When WO3 (P4/nmm) (+3% uniaxial strain along [110], other dimensions held) is calculated with GGA-PBEsol, the lowest zone-center optical phonon frequency (negative if imaginary) is -335.7 cm^-1.
We ran GGA-PBEsol on hexagonal KCaCO$_3$F (P$\bar{6}$m2) ((0001) in-plane biaxial strain of -1.2%) and found that its lowest zone-center optical phonon frequency (negative if imaginary) is 122.8 cm^-1, its relative permittivity ε$_r$ (electronic contribution, averaged over directions) is 2.477, its n$_{avg}$ (long-wavelength limit, mean over directions) is 1.574 and its birefringence (n$_e$ − n$_o$) is -0.132.
We ran GGA-PBE on cubic Fe$_3$Si (Fm$\bar{3}$m) and found that its lowest zone-center optical phonon frequency (negative if imaginary) is 254.3 cm^-1.
We ran GGA-PBEsol on cubic BaSrHfTiO$_6$ (F$\bar{4}$3m) ((001) in-plane biaxial strain of -2.25%) and found that its lowest zone-center optical phonon frequency (negative if imaginary) is -129.7 cm^-1, its relative permittivity ε$_r$ (electronic contribution, averaged over directions) is 5.365, its n$_{avg}$ (long-wavelength limit, mean over directions) is 2.316 and its birefringence (n$_e$ − n$_o$) is -0.027.
We ran PET-OMAD-S+D3(BJ) (machine-learned potential) on trigonal BaAlSiH (P3m1) ((10$\bar{1}$0) in-plane biaxial strain of +3%) and found that its lowest zone-center optical phonon frequency (negative if imaginary) is 132.2 cm^-1.
Measurements on unstrained AlP (F-43m) find an electronic permittivity of 7.54. We ran GGA-PBEsol on wurtzite AlP (P6$_3$mc) ((0001) in-plane biaxial strain of +2%) and found that its lowest zone-center optical phonon frequency (negative if imaginary) is 101.3 cm^-1 and its relative permittivity ε$_r$ (electronic contribution, averaged over directions) is 8.463.
When an atomically thin sheet of ZrS$_2$ (uniaxially strained by +1.5% along a shortest lattice vector) is calculated with GFN1-xTB (tight binding), the lowest zone-center optical phonon frequency (negative if imaginary) is 154.9 cm^-1.
We ran PET-OMat-S (machine-learned potential) on Li2GaInI6 (Fm-3m) and found that its lowest zone-center optical phonon frequency (negative if imaginary) is -129.1 cm^-1.
We ran PBEsol+D3 on trigonal Zn$_2$SeTe (P3m1) and found that its lowest zone-center optical phonon frequency (negative if imaginary) is 41.30 cm^-1.
When rhombohedral Ga$_2$Al$_2$SbAs$_3$ (R3m) is calculated with GGA-PBE, the lowest zone-center optical phonon frequency (negative if imaginary) is 42.78 cm^-1.
We ran SevenNet-0 (machine-learned potential) on trigonal CoAgAl (P3m1) and found that its lowest zone-center optical phonon frequency (negative if imaginary) is 82.33 cm^-1.
We ran GGA-PBE on orthorhombic VSi (Cmmm) (at the lattice parameters of TiSi) and found that its lowest zone-center optical phonon frequency (negative if imaginary) is 47.49 cm^-1.
We ran SCAN on Na4AsBr (I4/mmm) and found that its lowest zone-center optical phonon frequency (negative if imaginary) is 28.28 cm^-1.
We ran r²SCAN on FeSi-type RuSi (P2$_1$3) and found that its lowest zone-center optical phonon frequency (negative if imaginary) is 165.8 cm^-1.
We ran GGA-PBEsol on tetragonal Ga$_3$InN$_4$ (I4/mmm) and found that its lowest zone-center optical phonon frequency (negative if imaginary) is -56.83 cm^-1.
We ran GGA-PBEsol on orthorhombic SiSn (Pmma) ((100) in-plane biaxial strain of -3.6%, no out-of-plane cell relaxation) and found that its lowest zone-center optical phonon frequency (negative if imaginary) is -44.64 cm^-1.
When NiAs-type NiS (under +3.6% shear between [11$\bar{2}$0] and [1$\bar{1}$00]) is calculated with CHGNet 0.3.0 (machine-learned potential), the lowest zone-center optical phonon frequency (negative if imaginary) is -125.0 cm^-1.
When rhombohedral Ga$_3$AlS$_6$ (R3) is calculated with MACE-MPA-0 (machine-learned potential), the lowest zone-center optical phonon frequency (negative if imaginary) is 63.29 cm^-1.
We ran SevenNet-l3i5 (machine-learned potential) on tetragonal LaZnSbSe (P4/nmm) (remark: doubtful: it relaxed to a cell whose proportions differ from the given one's by over 8%) and found that its lowest zone-center optical phonon frequency (negative if imaginary) is 41.69 cm^-1.
When GaSe (C2/m) is calculated with DFT-LDA (remark: doubtful: it relaxed to a cell whose proportions differ from the given one's by over 8%), the lowest zone-center optical phonon frequency (negative if imaginary) is 96.91 cm^-1.
When PtS2 (P-3m1) is calculated with PBE+D3(BJ), the lowest zone-center optical phonon frequency (negative if imaginary) is 293.0 cm^-1.
We ran GGA-PBEsol on trigonal Sc$_2$AlN$_3$ (P$\bar{3}$m1) (+1.6% uniaxial deformation along [0001], cell otherwise fixed) and found that its lowest zone-center optical phonon frequency (negative if imaginary) is 175.8 cm^-1.
We ran GGA-PBEsol on 1T-RhTe$_2$ (P$\bar{3}$m1) ((0001) in-plane biaxial strain of -1.2%) and found that its lowest zone-center optical phonon frequency (negative if imaginary) is 121.1 cm^-1.
We ran GGA-PBE on monoclinic IrCoSi$_2$ (P2$_1$) and found that its lowest zone-center optical phonon frequency (negative if imaginary) is 104.0 cm^-1.
When CdZnTe2 (R3m) is calculated with MACE-MPA-0 (machine-learned potential), the lowest zone-center optical phonon frequency (negative if imaginary) is 32.09 cm^-1.
We ran PBE+D3(BJ) on tetragonal GdOBr (P4/nmm) ((001) in-plane biaxial strain of -3%, no out-of-plane cell relaxation) and found that its lowest zone-center optical phonon frequency (negative if imaginary) is 95.71 cm^-1.
When trigonal CdZnSe$_2$ (P3m1) is calculated with Stillinger-Weber (force field), the lowest zone-center optical phonon frequency (negative if imaginary) is 73.71 cm^-1.
We ran MACE-MPA-0 (machine-learned potential) on cubic Ca$_2$TaTiO$_6$ (Fm$\bar{3}$m) and found that its lowest zone-center optical phonon frequency (negative if imaginary) is -198.3 cm^-1.
We ran rigid-ion Morse (force field) on monoclinic ZrGeSiO$_6$ (P2) and found that its lowest zone-center optical phonon frequency (negative if imaginary) is -39.01 cm^-1.
When monoclinic PtPdSe$_2$S$_2$ (P2$_1$) is calculated with rev-vdW-DF2, the lowest zone-center optical phonon frequency (negative if imaginary) is 12.70 cm^-1.
We ran GGA-PBEsol on orthorhombic WMoN$_2$ (Pmm2) (+0.75% [010] uniaxial strain) and found that its lowest zone-center optical phonon frequency (negative if imaginary) is 101.1 cm^-1.
When orthorhombic HfZrGe$_2$O$_8$ (C222) is calculated with SevenNet-l3i5 (machine-learned potential), the lowest zone-center optical phonon frequency (negative if imaginary) is 75.56 cm^-1.